According to DFT (LDA), Cs2AgBiBr6 (space group Fm-3m) has a theoretical lowest direct bandgap of 2.166 eV. In experiments on Cs2AgBiBr6 (Fm-3m), the smallest direct gap is 2.5 eV (film, optical absorption). According to hybrid DFT (HSE06), rhombohedral ordered Mg0.6Zn0.4Se0.4Te0.6 (space group R3m, #160) (biaxially strained by +3% in the (10-10) plane) has a theoretical lowest direct bandgap of 1.601 eV. According to sX-LDA, NaGeAs (space group P3m1) has a theoretical lowest direct bandgap of 0.933 eV. At the evGW0@PBEsol level, rhombohedral yttrium gold telluride (YAuTe2) (space group R-3m, #166) shows a theoretical lowest direct bandgap of 2.275 eV.